crystal	symmetry	system	observed	functional	remark	result
Sr5Mg	P-62m	lattice parameters set to Ca5Mg values	-	HISS+SOC	doubtful: the average over energy may be far from the value at the Fermi level itself, and can even change the other way	electronic DOS in a window of about ±0.2 eV centered on the Fermi energy 0.721 states/eV per atom
CoIrGe2	Pmn21	-	-	PET-OMat-S (machine-learned potential)	-	v_t (polycrystal) 2.408 km/s; elastic-constant Debye temperature T_D 326.7 K
Ta3NbCr2	P4/mmm	lattice parameters set to Ta3NbMo2 values	-	PBEsol	-	electronic DOS in a window of about ±0.2 eV centered on the Fermi energy 1.202 states/eV per atom
PbBi2SnO6	R3	-	-	MACE-MPA-0 (machine-learned potential)	without LO-TO splitting	ω_max(Γ) 503 cm^-1
GaTaO4	Cmmm	+2% uniaxial strain along [100]	-	PBEsol	-	strain energy 6.840 meV atom⁻¹; σ_uniaxial (tensile > 0) 10.26 GPa
HfWSi	Fmmm	-	-	PET-OMat-S (machine-learned potential)	-	volume per atom 16.2 Å³/atom
Hf2ZrSnSe8	P3m1	shear strain of +2.4% between the [11-20] and [0001] directions	-	LDA	-	calculated electronic band gap 0.23 eV
MgCd2Be2Te5	I-4m2	shear strain of +2.25% between the [001] and [110] directions	-	PBEsol	-	static k value 10.1
MoVS2Se2	P3m1	external pressure of 4 GPa	-	LDA	-	volume per atom 16.7 Å³/atom
YScIn2N4	R3m	-	-	PBEsol	-	elastic-constant Debye temperature T_D 559.9 K
GaAlBP3	P3m1	under biaxial strain of +1.5% in the (0001) plane	-	evGW0@r2SCAN	-	calculated electronic band gap 1.97 eV
MgZn2SeTe2	P3m1	-	-	r2SCAN	-	average lattice thermal conductivity at 300 K 6.566 W/(m K); in-plane (⊥ c) lattice thermal conductivity at 300 K 6.658 W/(m K); κ_L,c(300 K) 6.381 W/(m K); Tr(κ_L)/3 at 300 K with zero isotopic mass variance 6.783 W/(m K)
BaSrAg2P2	P-3m1	-	-	PBEsol	-	lowest zone-center optical phonon frequency (negative if imaginary) 77.24 cm^-1
Ta2O5	Pmmn	-	Ta2O5 (phase not stated): density = 8.2 g/cm³ (given as specific gravity)	rVV10	-	theoretical density 7.356 g cm⁻³; average nearest-neighbour interatomic distance 1.952 Å; unit cell dimension a 3.875 Å; lattice parameter b 13.20 Å; average nearest-neighbor distance at the 5-coordinate Ta site 1.967 Å
V2NbSb	Ama2	-	-	SevenNet-0 (machine-learned potential)	-	E_form -0.09 eV/atom
PNO2F6	C2/m	external pressure of 2 GPa	-	rVV10	-	lowest zone-center optical phonon frequency (negative if imaginary) 46.89 cm^-1
TiZrZn2	Fm-3m	lattice parameters set to HfZrZn2 values	-	r2SCAN	-	average nearest-neighbour interatomic distance 2.859 Å; average nearest-neighbor distance at the 8-coordinate Ti site 2.859 Å
CaGeSe2	Pm	-	-	evGW0@PBEsol	-	calculated smallest valence-to-conduction band gap at the same k-point 1.040 eV
La2Zn2AlGa	Cm	-	-	LDA	-	electronic DOS in a window of about ±0.4 eV centered on the Fermi energy 0.630 states/eV per atom; LaZnAl–LaZnGa mixing energy (Imm2 endmembers as reference) 0.700 meV atom⁻¹
CaAuAgSiGe	C2221	-	-	r2SCAN+D3(BJ)	-	volume per atom 19.2 Å³/atom
cubic zirconium trialuminide	-	external pressure of 3 GPa	ZrAl3 (I4/mmm) at ambient pressure: volume = 17.34 Å³/atom (diffraction)	r2SCAN	-	volume per atom 16.6 Å³/atom
Li4Sn2Se3STe2	P1	-	-	r2SCAN	-	electron effective mass 0.57 m₀
Ga2TaBiO8	Cmmm	lattice parameters set to Ga2TaSbO8 values	-	r2SCAN	-	lowest zone-center optical phonon frequency (negative if imaginary) 37.15 cm^-1
SnSiO4	I-4	-	-	PBE0	-	calculated electronic band gap 5.98 eV